DFT results

The (10-10) surface of GaN (gallium nitride) was studied in HSE06, as a correction to r2SCAN+rVV10, where its HSE06 ionisation potential (IP) equals 6.42 eV and its HSE06 electron affinity of the most stable surface equals 3.05 eV. In the lab, it shows an electron affinity of 4.06 eV ((10-10) face, scanning tunnelling spectroscopy in vacuum). In the lab, GaN (P63mc) shows an ionisation energy of 7.5 eV (p-type; sum of electron affinity and band gap).
Within r2SCAN+U+rVV10, γ-ferric oxyhydroxide (Cmc21) is found to have a V/N of 9 Å³ per atom. Measurements on it find a volume of 9.32 Å³/atom (diffraction).